Task: estimate the GGA-PBE result for a (001)-oriented Cu₃Co₂ surface (space group Immm) (6.1 Å thick layer).
Answer: work function 4.7 eV

Q: What does HSEsol give for the (11-20) surface of Al2NP (space group P3m1) (3.5 Å film)?
A: The electron affinity is 2.9 eV.

Q: What does revPBE give for WC-type TaN?
A: The density of states within about 0.2 eV of the Fermi level is 0.033 states/eV per atom.

Q: What does LDA give for a sheet of PbSnNF (space group Pmm2) (1 layer) (remark: doubtful)?
A: The electron affinity is 4.9 eV.

Q: What does GGA-PBEsol give for Ge₇C (space group P-43m) (remark: doubtful: it includes the strain energy of another functional's geometry)?
A: The energy of formation is 0.3 eV per atom.

Q: What does GGA-PBE give for cotunnite HfO₂?
A: The volume is 10 Å³ per atom.
In the lab, HfO2 (P21/c) shows a volume of 11.53 Å³/atom (diffraction).

Q: What does GGA-PBEsol give for AuRbI₂Br (space group P-1) (remark: doubtful: the gap is so narrow that the bands may be inverted)?
A: The hole mass (harmonic mean over directions) is 0.182 m_e.

Q: What does SevenNet-l3i5 (machine-learned potential) give for RbKCs₂S₆ (space group Cm)?
A: The energy of formation is -0.8 eV per atom.

Task: estimate the GGA-PBEsol result for a (001)-oriented Ti₂FeS₂Se₂ surface (space group C2/m) (15.7 Å thick layer) (remark: doubtful).
Answer: density of states within about 0.2 eV of the Fermi level 0.528 states/eV per atom

Q: What does PBE+D3(BJ) give for a (10-10)-oriented Al₂In surface (space group P-3m1) (10.6 Å thick layer)?
A: The work function is 4.0 eV.

Task: estimate the LDA result for a (100)-oriented TaVO₄ surface (space group Cmmm) (6.6 Å thick layer).
Answer: density of states within about 0.2 eV of the Fermi level 0.334 states/eV per atom, spin polarisation near the Fermi level 35.49 % and largest spin moment on one atom 1.463 μB

Task: estimate the LDA result for w-AlN.
Answer: volume 10 Å³ per atom
As measured, it has a volume of 10.43 Å³/atom (diffraction).

Task: estimate the GGA-PBEsol result for the (110) surface of rock-salt TiN (space group Fm-3m) (7.4 Å film).
Answer: work function 3.1 eV
In experiments on TiN (Fm-3m), the work function is 4.5 eV (approximate value).

Q: What does CHGNet 0.3.0+D3(BJ) (machine-learned potential) give for HfGeO4 (space group Cmmm)?
A: The volume is 11 Å³ per atom.
Measurements on HfGeO4 (I41/a) find a volume of 10.34 Å³/atom (diffraction).

Q: What does HSE06@PBE give for a nanosheet of Sn₃HfS₈ (space group P-3m1) (1L)?
A: The computed band gap is 1.9 eV.

Q: What does r²SCAN give for CdZn₃TeSe₃ (space group R3m)?
A: The energy of formation is -0.7 eV per atom.

Task: estimate the LDA result for an Au-on-Hg substitution (site 1 of 3) in Hg₃Cd₃Se₂Te₄ (space group P1) (1 in every 6 substituted).
Answer: computed gap between filled and empty levels 0.000 eV

Q: What does PBE+D3(BJ) give for a nanosheet of InS (space group R3m) (2L)?
A: The ionization potential is 6.1 eV.

Task: estimate the LDA result for a (010)-oriented ZnCdSSe surface (space group Pmc2₁) (14.1 Å thick layer) (remark: doubtful: it includes the strain energy of another functional's geometry).
Answer: surface energy 0.5 J/m²

Q: What does LDA give for a Zn-on-Li substitution in cubic Li₂S (1 in every 32 substituted)?
A: The net spin moment of the cell is 0.991 μB and the largest spin moment on one atom is 0.273 μB.

Q: What does GGA-PBEsol give for a (001)-oriented Ta₂B surface (space group Pbcn) (8.4 Å thick layer)?
A: The surface energy is 3.4 J/m².

Q: What does optB86b-vdW give for SnP (space group I4mm) (remark: doubtful: it includes the strain energy of another functional's geometry)?
A: The energy of formation is -0.1 eV per atom.

Q: What does GGA-PBE give for a neutral O interstitial defect in half-Heusler SnPdZr (24-site supercell, all Δμ = 0 relative to the elemental phases)?
A: The defect formation energy is -1.1 eV.

Task: estimate the GGA-PBEsol result for Pd₂GeSi (space group P2₁).
Answer: energy of formation -0.4 eV per atom

Q: What does GGA-PBEsol give for Ni₂Pt₃Ru (space group C2/m)?
A: The energy of formation is 0.0 eV per atom.

Task: estimate the MACE-MPA-0 (machine-learned potential) result for L10 AgAu (space group P4/mmm).
Answer: energy of formation -0.1 eV per atom
When Ag0.5Au0.5 (alloy, Fm-3m) is measured, the formation enthalpy is -0.95 kcal/mol (solid solution).

Q: What does PET-OMAD-S (machine-learned potential) give for the (010) surface of SnGe5 (space group Imm2) (6.2 Å film, hydrogen-capped)?
A: The surface energy relative to the bulk and H2 molecules is 0.321 J/m².

Q: What does GGA-PBE give for a (100)-oriented film of PdBa₂O₃ (thickness ≈ 10 Å)?
A: The lattice constant a is 4.134 Å, the lattice constant b is 13.37 Å, the mean distance to the nearest neighbour is 2.208 Å and the height between the outermost atoms is 7.692 Å.

Task: estimate the r²SCAN result for a (001)-oriented NaCl-type MgSe surface (10.9 Å thick layer).
Answer: surface energy 0.4 J/m²

Q: What does PBEsol+D3(BJ) give for a nanosheet of Sb₄Se₃S₃ (remark: doubtful)?
A: The ionization potential is 5.2 eV.

Task: estimate the TPSS result for In3Al2BN6 (space group P31m).
Answer: volume 12 Å³ per atom

Q: What does r2SCANh give for BeLiP (space group P4/nmm)?
A: The computed widest gap near the Fermi level is 2.015 eV and the computed gap between filled and empty levels is 2.015 eV.